First-principles data

We ran r²SCAN on HfV2N3 (space group P-3m1, no. 164) and found that its DOS within ~0.2 eV of EF is 0.737 states/eV per atom.

We ran PET-MAD-S 1.6 (machine-learned potential) on tetragonal PbTiO3 (space group P4mm) (-2.4% biaxial strain in the (001) plane) and found that its average volume per atom is 13 Å³/atom. Experiment gives unstrained PbTiO3 (P4mm) a volume of 12.66 Å³/atom (90 K, diffraction).

We ran r²SCAN on NbIr3 (space group Pm-3m, no. 221) and found that its DOS within ~0.2 eV of EF is 0.344 states/eV per atom, its mean carrier speed at the Fermi energy is 6.563 10⁵ m/s, its direction-averaged ωp is 5.525 eV and its direction-averaged resistivity scaling figure of merit (ρ0λ) is 12.76 10⁻¹⁶ Ω m².

We ran PW91 on WC-type molybdenum monophosphide and found that its average volume per atom is 15 Å³/atom. In experiments on it, the volume is 14.35 Å³/atom (diffraction).

When rock-salt strontium monotelluride (uniaxial [001] strain of -1%) is calculated with PBEsol, the strain energy Es is 1.035 meV atom⁻¹ and the uniaxial stress σ (positive in tension) is -0.896 GPa.

We ran PBEsol on CaCd2P2 (space group P-3m1, no. 164) and found that its lattice parameter a is 4.252 angstrom, its c lattice constant is 6.930 angstrom, its crystal density is 5.002 g/cm^3 and its mean nearest-neighbour (NN) spacing is 2.672 angstrom. Experimentally, CaCd2P2 (P-3m1) has a = 4.277, c = 7.031 Å (CaAl2Si2 type, X-ray diffraction) and a density of 4.87 g/cm³ (CaAl2Si2 type, X-ray density, X-ray diffraction).

We ran vdW-DF-cx on AlB2-type MgB2 (space group P6/mmm) (-1.6% uniaxial strain along [0001]) and found that its DOS within ~0.2 eV of EF is 0.235 states/eV per atom, its mean carrier speed at the Fermi energy is 8.356 10⁵ m/s, its strain energy Es is 2.318 meV atom⁻¹ and its uniaxial stress σ (positive in tension) is -4.776 GPa.

When ferroelectric lithium metaniobate (at 8 GPa) is calculated with PET-OMAD-S (machine-learned potential), the C44 is 70.66 GPa, the Voigt-Reuss-Hill Poisson ratio ν_VRH is 0.292, the longitudinal wave speed cL in a polycrystal is 6.912 km/s, the speed of sound (shear waves, polycrystal) is 3.744 km/s and the Debye temperature from elastic constants is 579.9 K. In the lab, LiNbO3 (R3c) at ambient pressure shows a Poisson's ratio of 0.25, a longitudinal speed of sound of 6570 m/s, or 6.57 km/s and a Debye temperature of 560 K (calorimetric, approximate; same value from elastic constants). In the lab, LiNbO3 (trigonal, R3c) at ambient pressure shows a C44 of 60.1 GPa (single crystal, 293 K, ultrasonic) and a transverse speed of sound of 3.777 km/s (single crystal, 293 K, Hill average of single-crystal constants, adiabatic, resonance).

When YGa2 (space group P6/mmm) (+3.6% biaxial strain in the (0001) plane) is calculated with PBEsol, the resistivity–mean free path product in the basal plane is 15.48 10⁻¹⁶ Ω m², the ρ0 × λ (∥ c) is 11.04 10⁻¹⁶ Ω m² and the average in-plane stress (tensile positive) is 2.559 GPa.

When perovskite barium metastannate (at 10 GPa) is calculated with PBEsol, the bulk modulus K is 199 GPa. In experiments on BaSnO3 (cubic perovskite, Pm-3m), the bulk modulus is 176 GPa (powder, 300 K, high-pressure synchrotron x-ray diffraction).

When KZnSb (space group P-6m2, no. 187) ((0001) in-plane biaxial strain of +4.5%) is calculated with PBEsol, the (0001) out-of-plane strain is -1.268 %.

When LaIr3B2 (space group P6/mmm, no. 191) is calculated with r²SCAN, the heat of formation is -0.7 eV atom⁻¹.

When cubic SrF2 (space group Fm-3m) (-0.8% biaxial strain in the (001) plane) is calculated with AM05, the computed smallest direct gap is 7.222 eV.

When zinc-blende cadmium(II) telluride (space group F-43m, no. 216) (biaxially strained by +1.5% in the (001) plane, cell otherwise fixed) is calculated with PBEsol, the harmonic average of the effective mass of holes over crystal directions is 0.120 m₀, the strain energy Es is 4.004 meV atom⁻¹ and the average in-plane stress (tensile positive) is 1.252 GPa. When unstrained CdTe (zincblende, F-43m) is measured, the hole mass is 0.66 m_e (77 K).

When MgCd2Se3 (space group P3m1, no. 156) is calculated with PBEsol, the Hill-averaged shear modulus GH is 15.21 GPa, the Young's modulus E in the Hill approximation is 41.46 GPa, the C11 is 76.18 GPa, the C12 is 40.85 GPa and the C13 is 35.58 GPa.

We ran LDA on B4As3N (space group P-43m, no. 215) and found that its bulk modulus K is 178 GPa.

When TaRhAl2 (space group P4/mmm, no. 123) (cell parameters taken from TaRhCo2) is calculated with r²SCAN, the frequency of the lowest Γ-point optical mode (negative values denote imaginary frequencies) is 197.2 cm⁻¹.

When cubic dirubidium sulfide (uniaxial ε_[001] = +2.25%, ε⊥ = 0) is calculated with rSCAN, the electron effective mass m* is 0.35 m₀.

We ran PW91 on WV2 (space group Fd-3m, no. 227) and found that its DOS within ~0.2 eV of EF is 0.545 states/eV per atom.

When CsCl-type LaIn is calculated with WC, the DOS within ~0.2 eV of EF is 0.602 states/eV per atom and the mean carrier speed at the Fermi energy is 3.295 10⁵ m/s.

When InAlSb2 (space group P-4m2, no. 115) is calculated with PET-OMAD-S (machine-learned potential), the average volume per atom is 32 Å³/atom.

We ran PBEsol on WMoC (space group P3m1, no. 156) and found that its C13 is 232.5 GPa, its C33 is 531.9 GPa, its C44 is 160.0 GPa, its direction-averaged ωp is 6.750 eV, its ωp (basal plane) is 6.197 eV and its ωp ∥ c is 7.738 eV.

We ran SevenNet-0 (machine-learned potential) on HfZrN2 (space group P4/nmm) and found that its frequency of the lowest Γ-point optical mode (negative values denote imaginary frequencies) is 75.09 cm⁻¹.

We ran GW (G0W0 from PBE) on KNa2Sb (space group Fm-3m) (at 3 GPa) and found that its computed smallest direct gap is 2.261 eV. Experimentally, KNa2Sb (cubic, AlCu2Mn type, Fm-3m) has a band gap of 1.0 eV (p-type).

When HfMoSi (space group P3m1, no. 156) is calculated with PBEsol, the frequency of the lowest Γ-point optical mode (negative values denote imaginary frequencies) is 127.7 cm⁻¹, the phonon-limited basal-plane resistivity at 300 K is 34.99 μΩ-cm, the ρph(300 K) along c is 65.36 μΩ-cm, the λ is 0.686 and the mean free path of electrons at 300 K is 4.048 nm.

When TiMoSi (space group I41md, no. 109) is calculated with PBEsol, the average volume per atom is 16 Å³/atom.

When w-boron nitride (space group P63mc, no. 186) ((10-10) in-plane biaxial strain of -3.6%) is calculated with PBEsol, the bulk modulus K is 485 GPa. Experimentally, unstrained BN (wurtzite, P63mc) has a bulk modulus of 400 GPa (300 K).

We ran PBE on zinc-blende beryllium selenide (uniaxial [110] strain of +2.4%) and found that its average volume per atom is 18 Å³/atom.

When NbC (space group P-6m2) (on the lattice of MoC) is calculated with PBEsol, the resistivity–mean free path product in the basal plane is 6.453 10⁻¹⁶ Ω m² and the ρ0 × λ (∥ c) is 6.641 10⁻¹⁶ Ω m².

When NbPt (space group P63/mmc, no. 194) is calculated with r2SCAN+SOC, the DOS within ~0.2 eV of EF is 0.891 states/eV per atom and the mean carrier speed at the Fermi energy is 3.602 10⁵ m/s.

We ran LDA on Al2PSb (space group P3m1, no. 156) ((0001) in-plane biaxial strain of -1.5%) and found that its computed band-gap energy is 0.3 eV.

When scandium(III) nitride (space group P63mc, no. 186) (cell parameters taken from GaN) is calculated with PBE, the computed smallest direct gap is 3.036 eV. When unstrained ScN (rock-salt, Fm-3m) is measured, the smallest direct gap is 2.1 eV.